Simulation summary

AlGaNP (11-20) surface (P3m1), 7.1 Å thin film
functional: RPBE
E_vac − E_CBM: 3.98 eV

Al2CoIr (110) surface (Fm-3m), 16.5 Å thin film
functional: PBEsol
workfunction: 4.99 eV

monoclinic sodium azide
functional: LDA
mean atomic volume: 12.7 Å3/atom

Pt4Se3S3Te2, sheet
functional: PBE+D3(BJ)
remark: doubtful
E_vac − E_CBM: 4.68 eV

niobium pentoxide (P2_1/m), atomically thin sheet, 1L
functional: PBE
remark: doubtful
hole effective mass (harmonic mean over directions): 1.573 mₑ

MgZn2O3 (Cm)
functional: PBE+D2
remark: doubtful: it includes the strain energy of another functional's geometry
formation enthalpy: -1.90 eV per atom

CrSn2 (0001) surface (P6_422), 5.0 Å thin film
functional: PBEsol
magnetization M: 1.30 Bohr magnetons per atom

ZrSn3O8 (R-3)
functional: r2SCAN+rVV10
remark: doubtful: the cell and its end members may not have kept one structure
E_mix (ref. SnO2 and ZrO2, both Pa-3): 27.56 meV atom⁻¹

CrN5Zr4 (Immm), V_Zr[0] center (site 2 of 2), 30-atom supercell, referenced to the pure elements
functional: r²SCAN
remark: doubtful: it includes the strain energy of another functional's geometry
E_f: 3.25 eV

AgAlCl4 (C2/m), sheet, 2 layers
functional: PBE+D3
theoretical band-gap energy: 3.30 eV

CdHg3Se2Te2 (Cmm2), Bi substituting for Te, 1 in 8
functional: MACE-MPA-0 (machine-learned potential)
energy of substitution: 1.06 eV

Mg2SSe6Si (R3), atomically thin sheet, 1L
functional: LDA
remark: doubtful: it includes the strain energy of another functional's geometry
formation enthalpy: -0.49 eV per atom

cubic gallium nitride (110) surface, 4.8 Å thin film
functional: PBE
theoretical band-gap energy: 1.37 eV
observed: bulk GaN (zincblende, F-43m): band gap = 3.3 eV (0 K)

MgRuSn4 (I4/mcm), V_Mg[0] center, 24-atom supercell
functional: PBE
remark: doubtful
density of states within about 0.4 eV of the Fermi energy: 0.293 states/eV per atom

breithauptite (nickel antimonide) (P6_3/mmc), V_Ni[0] center, 48-atom supercell
functional: PBE
average displacement of first-nearest-neighbor atoms away from the defect site: -0.022 Å
maximum host-atom displacement Δr_max: 0.066 Å

ordered InAs0.5Sb0.5 (11-20) surface (P3m1), 6.7 Å thin film
functional: r²SCAN
E_vac − E_CBM: 4.23 eV

indium phosphide (110) surface, 4.2 Å thin film
functional: HSE06@PBE
E_vac − E_CBM: 3.39 eV
observed: electron affinity = 4.4 eV ((110) face, derived from the photoelectric threshold)

CoCuMoNi (I-4m2)
functional: PET-OMat-S (machine-learned potential)
remark: without LO-TO splitting
highest Γ-point phonon frequency: 259 cm-1

GaHg2Pb2Pt (R-3m), Al_Pt center, site fraction 1/4
functional: r2SCAN+rVV10
density of states within about 0.4 eV of the Fermi energy: 0.392 states/eV per atom

MgMnO8Rh4 (F-43m)
functional: PBE
formation enthalpy: -1.12 eV per atom

MgZnO2 (Pmma)
functional: PBE+D3(BJ)
lattice parameter a: 4.316 Å
lattice constant b: 3.489 Å
cell parameter along the c axis: 6.006 Å

orthorhombic nickel monosilicide (100) surface (Pnma), 10.3 Å thin film
functional: PBEsol
density of states within about 0.2 eV of the Fermi energy: 0.387 states/eV per atom

HfZrTiSe6, sheet
functional: revPBE
E_vac − E_CBM: 5.12 eV

ordered Ge0.5Si0.5O2 (C222_1), V_Si[0] center, 24-atom supercell, referenced to the pure elements
functional: PBEsol+D3
remark: doubtful: it includes the strain energy of another functional's geometry
E_f: 14.69 eV

Ag3Pd (100) surface (I4/mmm), 8.2 Å thin film
functional: PET-OMAD-S (machine-learned potential)
surface energy: 1.29 J m⁻²

AsBaPPd2 (P4mm)
functional: PET-OMAD-S (machine-learned potential)
formation enthalpy: -0.79 eV per atom

NbS4W (P-6m2), Ta_Nb center, site fraction 1/4
functional: r2SCAN+rVV10
density of states within about 0.4 eV of the Fermi energy: 0.337 states/eV per atom

carbon (Fmmm)
functional: r2SCAN+rVV10
lattice parameter a: 2.456 Å
lattice constant b: 4.252 Å
cell parameter along the c axis: 6.712 Å
observed: a = 2.456, b = 4.254, c = 6.696 Å (diffraction, on the paper's own axes)

scheelite-type rubidium pertechnetate (I4_1/a)
functional: PBEsol
density ρ: 3.703 g/cc
mean NN distance: 1.912 Å
lattice parameter a: 5.821 Å
cell parameter along the c axis: 13.09 Å
average distance from Rb to its 8 nearest neighbors: 2.941 Å
observed: a = 5.762, c = 13.543 Å

VF4 (P21/c)
functional: r2SCAN+D3(BJ)
average interlayer spacing: 4.591 Å

TaNbCo6 (P-6m2), neutral Co vacancy (site 1 of 2), 24-atom cell, from the pure elements
functional: PBEsol
E_f: 2.11 eV

WGeSi (I4mm), (110) surface, 4.6 Å film
functional: rev-vdW-DF2
workfunction: 4.77 eV